Computed values

r2SCAN+U gives Fe₂Ga₂O₈V (C2/m) a modulus of rigidity (G) of 72 GPa and a Young's modulus E of 188 GPa.

r2SCAN+rVV10 predicts that Sn₅Te₄ (P3m1) has a formation energy per atom of -0.24 eV atom⁻¹.

r2SCAN+rVV10 gives CdCr₂Te₄ (Fd-3m) a crystal density of 6.18 g cm⁻³, a ΔE vs. competing phases of 0 meV atom⁻¹ and a cohesive energy per atom of 3.16 eV atom⁻¹.

r2SCAN+DMFT at 600 K with a fixed double counting gives Co₂Mg₃Ru (Fd-3m) (double counting: fixed, bands: r2scan, kelvin: 600) a magnetic-ion PDOS normalized to the total DOS at the poorer DMFT gap edge (0 when the gap is absent or determined by a wide band) of 0.00 %.

r2SCAN+U predicts that FeGaNiO₅Zn (P3m1) has a formation energy per atom of -1.61 eV atom⁻¹.

r²SCAN predicts that OZn₂ (Cmc2₁) has a crystal density of 6.29 g cm⁻³, a ΔE vs. competing phases of 31 meV atom⁻¹, a cohesive energy per atom of 2.99 eV atom⁻¹ and a density of states at the Fermi level of 0.10 per eV per atom.

r2SCAN+rVV10 gives Bi₂C (P-3m1) an atomic volume of 27.4 Å3/atom.

PBEsol gives TiU (Pmma) a B0 of 143 GPa.

r2SCAN+rVV10 gives La₂N₂S₂Si (C2/c) a total magnetic moment per atom of 0.00 μ_B/atom.

r²SCAN gives B₂Be₃Si (P4₂/nmc) an atomic volume of 8.6 Å3/atom.

r2SCAN+rVV10 gives AlMoS₅Zr (C2/m) a total magnetic moment per atom of 0.00 μ_B/atom.

r²SCAN gives CrGa₄Ge (Pnnm) a crystal density of 6.69 g cm⁻³, a ΔE vs. competing phases of 83 meV atom⁻¹, a cohesive energy per atom of 3.12 eV atom⁻¹ and a density of states at the Fermi level of 0.26 per eV per atom.

PBEsol predicts that Sc2WCoOs4B2 (P4/mbm) has a total magnetic moment per atom of 0.00 μ_B/atom.

HSE06 gives AgO₄U (Cmmm) a theoretical bandgap energy of 1.45 eV.

r²SCAN predicts that Mg₂SiO₄ (dimagnesium silicate) (P-42₁m) has an atomic volume of 13.0 Å3/atom. Measurements on Mg2SiO4 (Pnma) find a volume of 10.34 Å³/atom (diffraction).

r2SCAN+rVV10 gives Gd₂O₅Sn (P2₁/c) a crystal density of 8.39 g cm⁻³, a ΔE vs. competing phases of 60 meV atom⁻¹ and a cohesive energy per atom of 6.38 eV atom⁻¹.

r²SCAN predicts that Ag₂O₅Si (I4₁/a) has a total magnetic moment per atom of 0.00 μ_B/atom.

r²SCAN predicts that CoFeGe₂ (R3m) has a formation energy per atom of -0.01 eV atom⁻¹.

HSE06 gives KAgF₄ (potassium tetrafluoroargentate) (Cmcm) a theoretical bandgap energy of 4.17 eV.

r²SCAN gives ReB2-type manganese diboride (P6₃/mmc) a formation energy per atom of -0.23 eV atom⁻¹. In experiments on MnB2 (P6/mmm), the formation enthalpy is -94.2 kJ/mol (298 K).

r²SCAN predicts that a (10-15) slab of B₄C₃Ta₂TiW₂ (P-6m2) has a γ_surf of 3.46 J m-2.

r2SCAN+U+rVV10 predicts that Co3O2(TeO3) (P1) has a crystal density of 6.06 g cm⁻³ and a ΔE vs. competing phases of 56 meV atom⁻¹.

r²SCAN gives SrN₂ (strontium pernitride) (Pa-3) a theoretical smallest direct band-gap energy Eg,dir of 1.24 eV.

the relaxation of a second structure type (r2SCAN) predicts that ZrAuTl (F-43m) has an uncorrected DFT energy gap in the ZrBeSi structure type of 0.00 eV.

r²SCAN gives LaN₆NbTa₂ (P2₁/c) a total magnetic moment per atom of 0.00 μ_B/atom.

PBEsol predicts that AlTiV₂ (I4/mmm) has a crystal density of 5.13 g cm⁻³, a ΔE vs. competing phases of 62 meV atom⁻¹ and a density of states at the Fermi level of 1.54 per eV per atom.

r2SCAN+U gives CaO₄Ti₂ (Cmcm) a crystal density of 4.28 g cm⁻³ and a ΔE vs. competing phases of -65 meV atom⁻¹.

r2SCAN+U gives MnIr2O5 (P42/mnm) a crystal density of 9.49 g cm⁻³, a ΔE vs. competing phases of 209 meV atom⁻¹ and a density of states at the Fermi level of 0.25 per eV per atom.

r2SCAN+U predicts that FeInHf2O6 (P6/mmm) has a formation energy per atom of -2.58 eV atom⁻¹.

r²SCAN predicts that CoMoSi (Cmcm) has a modulus of rigidity (G) of 170 GPa and a Young's modulus E of 425 GPa.

r²SCAN predicts that Mn₃Zn (Cmcm) has a total magnetic moment per atom of 0.95 μ_B/atom.

r²SCAN gives BaCu₄O₅ (C2/m) a formation energy per atom of -1.17 eV atom⁻¹.